DFT results

Sn5Ge3O8 in P4mm, tetragonal, +0.75% biaxial strain in the (001) plane / r2SCAN+rVV10 / strain normal to the (001) plane: -0.551 %
Ta2Re4Mo in C2/m, monoclinic / GGA-PBEsol / formation energy: -0.08 eV/atom
C9H8BrNO in P-1, at 6 GPa / r2SCAN+D3(BJ) / lattice constant a: 6.909 Å / lattice constant b: 7.024 Å / lattice constant c: 8.512 Å / density: 2.311 g/cm³ / mean distance to the nearest neighbour: 1.177 Å / shortest distance from C to its first shell of neighbours: 1.075 Å; vs experiment: C9H8BrNO (P-1): a = 7.471, b = 7.526, c = 9.411 Å (298 K, X-ray diffraction, on the paper's own axes)
Sr4Rh3P in Pmm2, orthorhombic / r²SCAN / elastic Debye temperature: 212.9 K
Sc3S2 in R-3m, -4.5% biaxial strain in the (10-10) plane / r²SCAN / strain normal to the (10-10) plane: 3.551 %
K4CdZnSn2 in C2/m, monoclinic / LDA / formation energy: -0.21 eV/atom
CSe2 (carbon diselenide) in Pnma, orthorhombic / HSE06+D3 / calculated band gap: 3.23 eV
LiCu2InTiSe4 in P-42m, tetragonal / PET-OMat-S (machine-learned potential) (remark: without LO-TO splitting) / highest zone-center phonon frequency: 337 cm-1
MgPd3 in Pmmn, at 6 GPa / vdW-DF3-opt1 / density of states within about 0.2 eV of the Fermi level: 0.729 states/eV per atom
gaspéite (nickelous carbonate), +2% uniaxial strain along [1-100], other dimensions held / GGA-PBEsol (remark: not the ground state) / calculated band gap: 0.77 eV
CoNiPd4 in Amm2, orthorhombic / vdW-DF2 / calculated band gap: 0.00 eV
Ba2EuSb2 in P-3m1, trigonal / PET-OMat-S (machine-learned potential) (remark: without LO-TO splitting) / highest zone-center phonon frequency: 117 cm-1
HoSe (holmium monoselenide) in I4/mmm, tetragonal / WC / net magnetic moment: 0.00 μB/atom
Pb3SnSeTe2S in Pmm2, +1.6% biaxial strain in the (001) plane / M08-HX (remark: doubtful) / calculated band gap: 2.51 eV
CrPt6Sn in P4/mmm / LDA / calculated band gap: 0.00 eV
Ca5Ir3S12 in P-62m, +0.8% uniaxial strain along [1-100] / r²SCAN / mean transverse strain: -0.287 %
Ti2NbAl in P4/mmm, tetragonal, on the lattice of Ti2MoAl / HSE12s / calculated band gap: 0.00 eV
SrSc2O4 in Ama2 / HSE / density: 3.298 g/cm³ / mean distance to the nearest neighbour: 2.037 Å / lattice constant a: 8.835 Å / lattice constant b: 9.565 Å / lattice constant c: 5.756 Å / mean distance from the Sc site to its 4 nearest neighbours: 1.976 Å; vs experiment: SrSc2O4 (Pnma): density 4.59 g/cm³
KZrTe2 in R3m, rhombohedral / PET-OMat-S (machine-learned potential) / bulk modulus: 33 GPa
MnFe3Co in I4mm, tetragonal / PET-OMat-S (machine-learned potential) / elastic constant C44: 110.7 GPa / Poisson's ratio (Hill average): 0.235 / longitudinal speed of sound in a polycrystal: 5.511 km/s / transverse speed of sound in a polycrystal: 3.244 km/s / elastic Debye temperature: 475.4 K
In2Al3PAs4 in Imm2 / evGW0@r2SCAN / calculated smallest direct gap: 1.979 eV
La2Zn17 in R-3m / MS-B86bl / calculated band gap: 0.00 eV
CuAsSe4 in C2/m, monoclinic / PET-OMAD-S (machine-learned potential) / formation energy: -0.03 eV/atom
In4Sb2Se9 in Cm / M05-2X / calculated smallest direct gap: 3.115 eV